Formula  Space group  System  measured  Method  Remark  Result
CoTeBr  P21/m  -  -  rev-vdW-DF2  -  G_VRH 19.88 GPa; Young's modulus E in the Hill approximation 50.26 GPa; ν_H 0.264
BN  Fmm2  +3% shear strain between [100] and [010]  -  r²SCAN+rVV10  -  hole effective mass (harmonic mean over directions) 0.928 m0; energy relative to the unstrained structure 0.325 meV per atom; τ 0.392 GPa
Al4SSe5  C2/m  -  -  DFT (r2SCAN)  -  formation energy from the elements -0.9 eV atom⁻¹
CsRbAg6Te4  C2/m  +1.6% uniaxial strain along [001]  -  hybrid DFT (HSE06)  doubtful: the result may have an error that comes from the set-up or the analysis  hole effective mass (harmonic mean over directions) 0.650 m0
layered perovskite Sr2Nb2O7  Cmc21  -1.5% biaxial strain parallel to (001)  unstrained Sr2Nb2O7 (Cmc21): volume = 13.58 Å³/atom (diffraction)  DFT (r2SCAN)  -  average volume per atom 14 Å³ per atom
Pt2RhCoAl4  Cmmm  -  -  DFT (PBEsol)  without LO-TO splitting  highest phonon wavenumber at q = 0 (without LO–TO splitting) 348 cm⁻¹
Pb2HgZn2Te5  R3m  -  -  hybrid DFT (HSE06)  -  calculated band-gap energy 0.8 eV
Pd6AuLi  P4/mmm  -  -  DFT (PBEsol)  -  average volume per atom 15 Å³ per atom